Calculated properties

At the PBEsol level, the (010) face of iron niobium oxide (FeNb₂O₆) in C2/m (thickness t = 3.7 Å) shows an electron affinity of 4.36 eV. At the r2SCAN level, scandium aluminum germanide (ScAlGe) in Cmcm shows a lattice constant a of 3.918 Å, a lattice constant b of 9.934 Å, a lattice constant c of 5.513 Å, a density of 4.475 g/cm³, a mean distance to the nearest neighbour of 2.693 Å and a shortest distance between two atoms of 2.654 Å. In the lab, it shows a = 3.934, b = 9.928, c = 5.519 Å (cell quoted from ICSD entry 608009, on the paper's own axes). At the PBEsol level, InGaAl3P5 in Imm2 (remark: doubtful) shows a mean electron effective mass of 0.34 electron masses. According to PBEsol, a neutral indium vacancy (site 5 of 5) in In₄As₃Sb in P1 (32-atom supercell, referenced to the pure elements) (remark: doubtful) has a formation energy of 3.18 eV. At the SevenNet-l3i5 (machine-learned potential) level, TaV₂Ir₃Rh₃Co₃ in P1̄ shows a transverse speed of sound in a polycrystal of 2.705 km/s and an elastic Debye temperature of 378.5 K. According to HSE06, phosphorus at the oxygen position (site 4 of 4) in barium strontium oxide (Ba₃Sr₄O₇) in Immm (1 in every 14 substituted) has a lattice constant a of 3.821 Å, a lattice constant b of 5.353 Å, a lattice constant c of 27.18 Å, a mean distance from the doped site to its 6 nearest neighbours of 2.956 Å and a change in volume per atom of 5.122 %. At the LDA level, a neutral N vacancy (site 3 of 6) in Ga5Al3N6As2 in P3m1 (48-atom cell) shows a density of states within about 0.4 eV of the Fermi level of 0.155 states/eV per atom. At the PBEsol+SOC level, a neutral copper vacancy in copper aluminum fluoride (CuAlF₆) in R3̄ (32 atoms per supercell) shows a net spin moment of the cell of 8.988 μB, a largest spin moment on one atom of 1.104 μB and a largest orbital moment on one atom, in size of 0.102 μB.